DFT results

LiLaAs2 in P2_1/m, no. 11 was studied in r2SCAN, where its atomic volume equals 22 Å³/atom.
TlYCl4 in P2/c, no. 13 was studied in r2SCAN+rVV10, where its atomic volume equals 30 Å³/atom.
YMn2PdO6 in Cmmm, no. 65 was studied in r2SCAN, where its atomic volume equals 11 Å³/atom.
NbW8Cr in R3m, no. 160 was studied in r2SCAN, where its atomic volume equals 16 Å³/atom.
CaLuAlO4 in I4mm, no. 107 was studied in r2SCAN, where its atomic volume equals 11 Å³/atom.
LiNiFeF6 in C2/m was studied in PBE, where its atomic volume equals 11 Å³/atom.
Within vdW-DF-cx, Ca2BrClF2 in P4mm is found to have an atomic volume of 18 Å³/atom.
Within r2SCAN, lanthanum fluoride in R-3c, no. 167 is found to have an atomic volume of 14 Å³/atom. Measurements on LaF3 (P-3c1) find a volume of 13.69 Å³/atom (diffraction).
Within r2SCAN, VWRe2B4 in Pmm2, no. 25 is found to have an atomic volume of 10 Å³/atom.
Within r2SCAN+rVV10, Tl2BiInO4 in C2/c, no. 15 is found to have an atomic volume of 19 Å³/atom.
NaLiS in P2_13, no. 198 was studied in r2SCAN, where its atomic volume equals 20 Å³/atom.
Within PBE, Ti6RhZn in Pm-3, no. 200 is found to have an atomic volume of 16 Å³/atom.
Within r2SCAN+U, vanadium monoxide in C2/m, no. 12 is found to have an atomic volume of 10 Å³/atom. As measured, VO (Fm-3m) has a volume of 8.57 Å³/atom (diffraction).
Within r2SCAN+rVV10, KIn3S4 in R-3m, no. 166 is found to have an atomic volume of 23 Å³/atom.
Within r2SCAN, NaAlS2 in P4_32_12, no. 96 is found to have an atomic volume of 22 Å³/atom.
Within r2SCAN, NaBaCaNbO5 in P4/nmm is found to have an atomic volume of 14 Å³/atom.
Zr4I5Br3 in Pm, no. 6 was studied in HSEsol, where its atomic volume equals 30 Å³/atom.
Within r2SCAN+U, Cs2V4O11 in C2/m, no. 12 (ISPIN = 1) is found to have an atomic volume of 26 Å³/atom.
Rb2MnTiCl6 in Cm, no. 8 was studied in r2SCAN+U+rVV10, where its atomic volume equals 26 Å³/atom.
CaY2O4 in Fd-3m was studied in PBE, where its atomic volume equals 16 Å³/atom.
Within r2SCAN, Ag2SrGeSe4 in I222, no. 23 is found to have an atomic volume of 26 Å³/atom.
ZnCr2O4 in Fd-3m was studied in r2SCAN, where its atomic volume equals 10 Å³/atom. When it is measured, the volume is 10.32 Å³/atom (298 K, diffraction).
Within r2SCAN+rVV10, indium(III) telluride in P2_1, no. 4 is found to have an atomic volume of 41 Å³/atom. As measured, In2Te3 (F-43m) has a volume of 35.18 Å³/atom (diffraction).
Within r2SCAN+rVV10, AcF3 in P63/m is found to have an atomic volume of 18 Å³/atom.
Lu2ZrO4(SeO4) in I-42m was studied in r2SCAN, where its atomic volume equals 12 Å³/atom.
Within PBE, Ba4CeMn3O12 in R-3m is found to have an atomic volume of 14 Å³/atom. As measured, Ba4CeMn3O12 (R-3m) has a volume of 13.88 Å³/atom (diffraction).
Within PBE, Rb3LuBr6 in R-3c is found to have an atomic volume of 42 Å³/atom.
OsMoCl8 in P2, no. 3 was studied in r2SCAN+U, where its atomic volume equals 26 Å³/atom.
Na5Fe3O8 in P4_32_12, no. 96 was studied in r2SCAN, where its atomic volume equals 11 Å³/atom.
Within PBE, Zn2(NH3)H(BH4)2(NH2) in P1, no. 1 is found to have an atomic volume of 12 Å³/atom.
Within r2SCAN, Mg3Ni2H12 in P-4m2 is found to have an atomic volume of 7 Å³/atom.
Eu2TiN3H in Immm, no. 71 was studied in r2SCAN, where its atomic volume equals 13 Å³/atom.